First-principles data

1. tetragonal AuAl3P2Te2 (P-4m2): r2SCAN+rVV10 V/N 24.8 A^3/atom
2. triclinic Ba6Mo5O20(AsO4) (P-1): DFT-r2SCAN V/N 16.7 A^3/atom
3. tetragonal ordered Hf1.5Ti0.5Po (P4mm): r2SCAN+D4 V/N 25.6 A^3/atom
4. Mg3Zn5Pt4O16 (P2/m): DFT-HSE06 V/N 11.0 A^3/atom
5. rhombohedral CoSiO3 (R-3): r2SCAN+U V/N 9.0 A^3/atom [lab value: CoSiO3 (Pbca): volume 10.62 Å³/atom (diffraction)]
6. monoclinic V19Te16 (Pm): r2SCAN+rVV10 V/N 22.1 A^3/atom
7. orthorhombic Ca2In2O5 (Pnma): DFT-HSE06 V/N 14.2 A^3/atom
8. LiCaAlN2 (Pmc21): DFT-r2SCAN V/N 11.1 A^3/atom